First-principles data

MgSiP$_{2}$ (magnesium silicon phosphide) (Cm); DFT (LDA); atomic volume 20.4 Å³/atom [measured: MgSiP2 (I-42d): volume 20.65 Å³/atom (diffraction)]